Crystal & Space group & Case & Functional & Result & measured \\
\hline
FeLaPbBaO$_{6}$ & No. 1 & - & DFT-HSE06 & calculated bandgap energy 2.51 eV & - \\
NiBr$_{2}$Cl$_{2}$ & No. 164 & start: HSE06 & spin-polarised G₀W₀@HSE06 & height of the lowest empty d state above the conduction band bottom from one-shot GW on top of HSE06 0.00 eV & - \\
CsAg3O2 & P-3m1 & - & DFT-HSE06 & calculated E$_{g}$ (direct) 2.72 eV & - \\
GdOI & No. 59 & - & r²SCAN+rVV10 & site magnetic moment (max.) 6.85 Bohr magnetons; volume magnetization μ$_{0M}$ 0.00 T; min(E$_{non}$-FM) − E$_{FM}$ -5 meV per magnetic atom & - \\
cubic Na$_{2}$S & - & - & DFT-r2SCAN & G 20 GPa; Young's modulus 49 GPa & - \\
Ba2LaMoO6 & Fm-3m & - & DFT-PBE & atomic volume 16.3 A^3/atom & - \\
CaThBr6 & Pmma & - & r²SCAN+rVV10 & net spin moment 0.00 Bohr magnetons per atom & - \\
AgVO3 & Pbcm & - & DFT-PBE & atomic volume 14.1 A^3/atom & AgVO3 (C2/c): volume 14.08 Å³/atom (diffraction) \\
Ni$_{3}$Sr$_{2}$O$_{8}$ & No. 166 & - & r²SCAN+rVV10 & heat of formation -1.62 eV/atom & - \\
TiNaH$_{4}$ & No. 123 & - & DFT-r2SCAN & net spin moment 0.00 Bohr magnetons per atom & - \\
Cu2GaBS4 & Pmn21 & - & DFT-r2SCAN & mass per unit volume 4.30 g cm⁻³; energy relative to competing phases 21 meV per atom; cohesion energy 4.14 eV/atom & - \\
InTaO4 & Pnc2 & - & r²SCANh & calculated bandgap energy 4.97 eV & - \\
BiLuO$_{4}$ & No. 88 & - & HSE06+D3 & calculated bandgap energy 2.55 eV & - \\
LiFeP & P4/nmm & - & DFT-r2SCAN & mass per unit volume 3.70 g cm⁻³; energy relative to competing phases -35 meV per atom; cohesion energy 3.81 eV/atom; total density of states (TDOS) at E$_{F}$ 0.11 per eV per atom & - \\
Pd2BrCl3 & P-1 & - & r²SCAN+rVV10 & mass per unit volume 4.61 g cm⁻³; energy relative to competing phases 41 meV per atom; cohesion energy 2.98 eV/atom & - \\
BeB$_{6}$ & No. 12 & - & DFT-PBE & net spin moment 0.00 Bohr magnetons per atom & - \\
U$_{2}$Ge & No. 62 & - & DFT-r2SCAN & atomic volume 21.6 A^3/atom & - \\
AgLi$_{2}$NaSe$_{2}$ & No. 72 & - & DFT-HSE06 & calculated bandgap energy 3.11 eV & - \\
Nd$_{2}$SrSe$_{4}$ & No. 122 & - & DFT-PBE & mass per unit volume 6.18 g cm⁻³; energy relative to competing phases 7 meV per atom & - \\
AlAsO3 & P21/c & - & r²SCAN+rVV10 & G 27 GPa; Young's modulus 61 GPa & - \\
WAg$_{3}$O$_{3}$F$_{3}$ & No. 146 & - & DFT-r2SCAN & heat of formation -1.65 eV/atom & - \\
InSrGeH & No. 156 & - & r²SCANh & calculated bandgap energy 1.14 eV & - \\
2H-BaNiO3 & P63/mmc & - & DFT-r2SCAN & mass per unit volume 6.14 g cm⁻³; cohesion energy 5.00 eV/atom & - \\
NaCrPO4 & P-1 & - & r²SCAN+U+rVV10 & atomic volume 11.8 A^3/atom & - \\